L12 Co3Ta, +2% axial strain along [001] at fixed cross-section by revPBE → N(E) within ~0.2 eV of E_F 0.953 states/eV per atom, avg. Fermi velocity v_F 2.537 10⁵ m/s
PdBe (space group Pm-3m), lattice parameters set to BeNi values by WC → N(E) within ~0.2 eV of E_F 0.272 states/eV per atom, avg. Fermi velocity v_F 7.040 10⁵ m/s
NiAs-type IrSn (space group P63/mmc), -1.6% biaxial strain in the (0001) plane by DFT (PBEsol) → N(E) within ~0.2 eV of E_F 0.368 states/eV per atom, avg. Fermi velocity v_F 8.421 10⁵ m/s, Drude ħω_p (rms average over x, y and z) 6.478 eV, in-plane Drude plasma frequency 7.015 eV, Drude ħω_p (c-axis component) 5.239 eV, ρ_0λ averaged over transport directions 10.86 10⁻¹⁶ Ω m²
SnGe (space group F-43m), +3% biaxial strain in the (001) plane, other dimensions held by revPBE → N(E) within ~0.2 eV of E_F 0.051 states/eV per atom
L12 scandium trialuminide by DFT (PBEsol) → N(E) within ~0.2 eV of E_F 0.329 states/eV per atom, avg. Fermi velocity v_F 7.151 10⁵ m/s, Drude ħω_p (rms average over x, y and z) 5.750 eV, ρ_0λ averaged over transport directions 13.15 10⁻¹⁶ Ω m²
WHfN2 (space group P-6m2) by DFT (r2SCAN) → N(E) within ~0.2 eV of E_F 0.116 states/eV per atom
WMoCSi (space group Pmm2) by DFT (PBEsol) → N(E) within ~0.2 eV of E_F 0.461 states/eV per atom, avg. Fermi velocity v_F 3.975 10⁵ m/s, isotropic shear modulus μ (Hill approximation) 114.5 GPa, E_Hill 300.2 GPa, Drude ħω_p (rms average over x, y and z) 4.320 eV, ρ_0λ averaged over transport directions 12.72 10⁻¹⁶ Ω m²
LiCd2P2 (space group I4/mmm), on the lattice of LiCu2P2 by DFT (PBE) → N(E) within ~0.2 eV of E_F 0.356 states/eV per atom
tetragonal Ni3Ta by DFT-LDA → N(E) within ~0.2 eV of E_F 0.355 states/eV per atom, avg. Fermi velocity v_F 4.569 10⁵ m/s
InGaP2 (space group R-3m) by DFT (PBE) → N(E) within ~0.2 eV of E_F 0.576 states/eV per atom, avg. Fermi velocity v_F 6.749 10⁵ m/s
Nb2TaC3 (space group P-3m1) by DFT-LDA → N(E) within ~0.2 eV of E_F 0.335 states/eV per atom
B2 TiOs (space group Pm-3m) by DFT (r2SCAN) → N(E) within ~0.2 eV of E_F 0.185 states/eV per atom, Drude ħω_p (rms average over x, y and z) 4.182 eV, ρ_0λ averaged over transport directions 22.09 10⁻¹⁶ Ω m²
Pd (palladium) (space group Fm-3m), external pressure of 20 GPa by DFT-LDA → N(E) within ~0.2 eV of E_F 1.921 states/eV per atom, avg. Fermi velocity v_F 3.278 10⁵ m/s
LaMg2 (space group Fd-3m) by DFT (r2SCAN) → N(E) within ~0.2 eV of E_F 0.781 states/eV per atom
Ga2PSb (space group R-3m) by DFT-LDA → N(E) within ~0.2 eV of E_F 0.419 states/eV per atom, avg. Fermi velocity v_F 9.612 10⁵ m/s
In (indium) (space group I4/mmm), external pressure of 2 GPa by WC → N(E) within ~0.2 eV of E_F 0.438 states/eV per atom, avg. Fermi velocity v_F 15.54 10⁵ m/s, Drude ħω_p (rms average over x, y and z) 10.99 eV, in-plane Drude plasma frequency 11.19 eV, Drude ħω_p (c-axis component) 10.58 eV, ρ_0λ averaged over transport directions 6.794 10⁻¹⁶ Ω m²; vs measured: In (I4/mmm) at ambient pressure: plasma energy = 10.9 eV (unrestricted Drude plus two-Lorentz fit)